thallium monoiodide in Cmcm
functional: HSE06
calculated band-gap energy: 2.74 eV
experiment: band gap 2.87 eV (single crystal, 2 K, polarised reflectance)

Hg2BrCl in I4mm
functional: DD-RSH-CAM with spin-orbit coupling
calculated band-gap energy: 3.59 eV

Zr2I3Br3 in P-62m
functional: r²SCAN
calculated band-gap energy: 0.46 eV

strontium copper borate in I-42m
functional: HSE06
calculated band-gap energy: 3.84 eV